First-principles data

Formula	Symmetry	Case	Functional	Remark	Result	observed
trigonal In₂S₃	P3̄m1	ultrathin sheet, 2-layer stack	HSE06@PBE	-	theoretical band gap 1.59 eV	In2S3 (γ, P-3m1): optical gap = 1.88 eV (300 K, As-doped, absorption)
Co	Fm3̄m	-	optB88-vdW	-	mean density of states in a window of roughly ±0.4 eV centred on EF 1.194 states/eV per atom; spin polarization P close to the Fermi level -63.98 %; G_VRH 96.75 GPa; isotropic Young's modulus in the Voigt–Reuss–Hill (VRH) scheme 251.6 GPa; C11 286.4 GPa; C12 171.3 GPa	Young's modulus = 199.7 GPa (β (fcc), 298 K), C11 = 225 GPa (298 K), C12 = 160 GPa (298 K); Co (P63/mmc): shear modulus = 76.5 GPa
Hf₃CN₂	I4/mmm	(110)-oriented surface, 11.4-Å-thick slab	DFT-PBE	-	mean density of states in a window of roughly ±0.2 eV centred on EF 0.249 states/eV per atom	-
Ge₃Si₇	Cm	B dopant on a Si site (B_Si) (site 2 of 7), 1 out of 21	DFT (LDA)	-	length of lattice vector a 6.634 angstrom; unit cell dimension b 3.827 angstrom; unit-cell edge length c 15.81 angstrom; mean dopant–neighbour distance over the 4 closest atoms 2.102 angstrom; ΔV_atom/V_atom -2.814 %	-
Al5P3As2	R3m	(11-20) surface, 7.9 Å film	DFT-PBEsol	-	theoretical direct gap Eg,dir 1.365 eV	-
YB4	P4/mbm	(100) surface, 10.6 Å film	DFT-PBE	-	avg. NN distance rNN 1.875 angstrom; film thickness (nucleus to nucleus) 9.620 angstrom; shortest nearest-neighbor distance 1.626 angstrom	-
tetradymite-type Sb2SeTe2	R-3m	sheet, 2 layers	PBE+D3(BJ)	-	CBM depth below vacuum 4.35 eV	-
Ga₂PAs	P3m1	-	DFT-PBEsol	doubtful: it includes the strain energy of another functional's geometry	formation energy per atom -0.33 eV/atom	-
Ru	-	(101̄0)-oriented film, thickness ≈ 7 Å, Pt substituted for the outermost Ru	PW91	-	vacuum work function 5.51 eV	-
CoNiAl₂	P2₁	-	MEAM (force field)	-	G_VRH 53.14 GPa; isotropic Young's modulus in the Voigt–Reuss–Hill (VRH) scheme 141.7 GPa; Poisson's ratio νH in the Hill approximation 0.333; polycrystalline longitudinal elastic wave velocity vl 6.096 km/s; transverse elastic wave velocity in the polycrystal 3.050 km/s; θD from the mean sound velocity 439.2 K	-
ZnGaAlO₄	Imma	In dopant on a Zn site (In_Zn), 1 out of 4	DFT-r2SCAN	-	length of lattice vector a 5.821 angstrom; unit cell dimension b 5.921 angstrom; unit-cell edge length c 8.331 angstrom; mean dopant–neighbour distance over the 4 closest atoms 2.086 angstrom; ΔV_atom/V_atom 3.937 %	-
ZrMo₂O₈	P3̄m1	ultrathin sheet, 1L	PBE+D3(BJ)	-	formation energy per atom -2.31 eV/atom	-
Li₂Mn₃NbO₈	C2/m	-	DFT-PBE	-	length of lattice vector a 10.06 angstrom; unit cell dimension b 6.148 angstrom; unit-cell edge length c 6.151 angstrom	-
BiSeI	Pnma	(010) surface, 8.4 Å film	DFT-r2SCAN	doubtful: it includes the strain energy of another functional's geometry	surface formation energy 0.25 J/m2	-
CdAuP₃	C2/m	-	SevenNet-l3i5 (machine-learned potential)	-	θD from the mean sound velocity 176.9 K	-
ZrNb₃C₂N₂	P3m1	neutral H at an interstitial site (Hᵢ), supercell size: 32 atoms	DFT-PBEsol	-	mean density of states in a window of roughly ±0.4 eV centred on EF 0.352 states/eV per atom	-
Sn₂Si₄C₃Ge₃	P3m1	neutral Sn vacancy defect (Vac_Sn) (4-fold site), 36-site supercell, all Δμ = 0 relative to the elemental phases	DFT-PBE	doubtful: it includes the strain energy of another functional's geometry	ΔEf 4.04 eV	-
CsRbNi₂Cl₆	P6̄m2	neutral Cl vacancy defect (Vac_Cl) (site 1 of 2), supercell size: 30 atoms	DFT-PBE	-	total magnetization of the cell 11 μ_B; maximum local spin moment 1.482 μ_B	-
Au	I4/mmm	(001)-oriented surface, 5.7-Å-thick slab	MACE-MPA-0 (machine-learned potential)	-	surface formation energy 1.04 J/m2	Au (Fm-3m): mean surface energy = 1.41 J/m² (at melting point, in vacuum, zero creep)
Si₅GeN₈	Pm	neutral Si vacancy defect (Vac_Si) (site 5 of 5), 28-site supercell, all Δμ = 0 relative to the elemental phases	DFT-PBE	-	ΔEf 11.18 eV	-
zinc blende InP	-	(110)-oriented surface, 8.4-Å-thick slab	DFT-PBE	-	avg. NN distance rNN 2.554 angstrom; film thickness (nucleus to nucleus) 6.803 angstrom; shortest nearest-neighbor distance 2.544 angstrom	-
BiSbSeTe₂	P2₁/m	ultrathin sheet, 3-layer stack	PBEsol+D3(BJ)	-	ionisation energy 5.00 eV	-
PbMgSeTe	R3m	Au substituting for Mg, 25% Au	DFT-r2SCAN	-	length of lattice vector a 4.250 angstrom; unit-cell edge length c 21.02 angstrom; mean dopant–neighbour distance over the 6 closest atoms 2.914 angstrom; ΔV_atom/V_atom -1.119 %	-
Sc2InAl2N5	C2/m	(110) surface, 11.7 Å film	DFT-PBE	-	surface formation energy 1.89 J/m2	-